Compound, Space group, expt., Method, Static dielectric constant ε_0
Ba3GeS5, "Pnma, no. 62", -, r2SCAN and r2SCAN+rVV10, 13.4
ordered BeTe0.75Se0.25, "P-4m2, no. 115", -, r2SCAN, 8.2
MgZnO2, Pmc21, -, r2SCAN, 7.0
Y3VO5(OH)3, "P21/m, no. 11", -, r2SCAN+U and HSE06, 12.3
CsGdHgSe3, "Cmcm, no. 63", -, r2SCAN+rVV10 and PBEsol, 13.3
TlSrVO4, "P212121, no. 19", -, r2SCAN, 16.3
half-Heusler TmNiSb, -, -, r2SCAN, 19.5
rock-salt barium monotelluride, -, -, r2SCAN and r2SCAN+rVV10, 11.1
Ca2CoSi2O7, P-421m, "static permittivity = 12.44 (in the basal plane, two-terminal capacitance at 1 MHz)", r2SCAN+U and HSE06, 11.2
Ag2GeTe3, "Cmc21, no. 36", -, r2SCAN and r2SCAN+rVV10, 15.6
KNa2P3O9, P-1, -, r2SCAN, 6.0
Na2La2Ti3O10, I4/mmm, -, r2SCAN, 124.0